DFT results

| formula | space group | functional | ω_max(Γ) without LO-TO splitting [cm-1] | experiment |
|---|---|---|---|---|
| Ti2Co6NiSi3 | P-3m1 | r2SCAN meta-GGA | 349 | - |
| LaCoO3 | P21/m, #11 | r2SCAN+U | 666 | LaCoO3 (R-3c): highest zone-centre phonon 677 cm⁻¹ (Raman) |